DFT results

## SnGeSi6O16 [C2], -1% biaxial strain in the (010) plane
PBE+D3(BJ) results
hole mass (harmonic mean over directions): 2.977 m_e

## antifluorite Li2Te, +1.5% uniaxial strain along [001]
rSCAN results
energy relative to the unstrained cell: 0.628 meV/atom
uniaxial stress, positive in tension: 0.612 GPa

## GaBNAs [P-6m2]
PBE+D3(BJ) results
remark: without LO-TO splitting
top optical phonon: 908 cm⁻¹

## Cs2CuNbSe4 [Fddd], at 1 GPa
GGA-PBEsol results
volume: 30.8 Å³ per atom
observed: Cs2CuNbSe4 (Fddd) at ambient pressure: volume 33.39 Å³/atom (293 K, diffraction)

## CdHgZnTe3 [P3m1]
PET-MAD-S 1.6 (machine-learned potential) results
lowest optical phonon at the zone centre (negative if imaginary): 25.40 cm⁻¹

## BaV3O8 [P21/m]
PBE+U results
net moment: 0.08 μB per atom

## Hg2SeS [P-4m2], -1.2% biaxial strain in the (100) plane
GGA-PBE results
lowest optical phonon at the zone centre (negative if imaginary): 17.80 cm⁻¹

## tetragonal PbTiO3 [P4mm], -3.6% biaxial strain in the (001) plane
TPSS results
energy relative to the unstrained cell: 15.59 meV/atom
mean in-plane stress, positive in tension: -4.288 GPa